Simulation summary

r2SCAN+rVV10 predicts that CdIn2Se4 (cadmium indium selenide) (space group No. 121) has an average volume per atom of 28.5 Å³ per atom. As measured, TiS2 (P-3m1) has a volume of 19.14 Å³/atom (diffraction). PBE predicts that TiS2 (titanium disulphide) (space group No. 164) has an average volume per atom of 22.2 Å³ per atom. r2SCAN+rVV10 gives As1 Cs1 Mn2 S1 (space group No. 65) an average volume per atom of 25.0 Å³ per atom. r²SCAN predicts that Br3 Eu3 Sb1 (space group No. 221) has an average volume per atom of 36.0 Å³ per atom. r²SCAN predicts that B3 Rh2 Ru1 (space group No. 194) has an average volume per atom of 10.1 Å³ per atom. Experiment gives Lu2(CN2)3 (R32) a volume of 15.16 Å³/atom (293 K, diffraction). PBE predicts that Lu2(CN2)3 (lutetium carbodiimide) (space group No. 155) has an average volume per atom of 15.6 Å³ per atom. Experiment gives RbBr (Fm-3m) a volume of 40.65 Å³/atom (diffraction). HSEsol gives rock-salt RbBr (space group Fm-3m) an average volume per atom of 40.1 Å³ per atom. HSE06 predicts that NaLaS2 (space group P4/mmm) has an average volume per atom of 24.8 Å³ per atom. r2SCAN+U predicts that Li2 O9 S1 V2 (space group No. 9) (spin-restricted) has an average volume per atom of 12.9 Å³ per atom. r²SCAN gives Na3Mn4Sb4 (space group I4mm) an average volume per atom of 26.3 Å³ per atom. r²SCAN gives B2 Ca1 Ru3 (space group No. 191) an average volume per atom of 13.2 Å³ per atom. r2SCAN+D4 predicts that Nb1 Se1 Te1 (space group No. 186) has an average volume per atom of 25.2 Å³ per atom.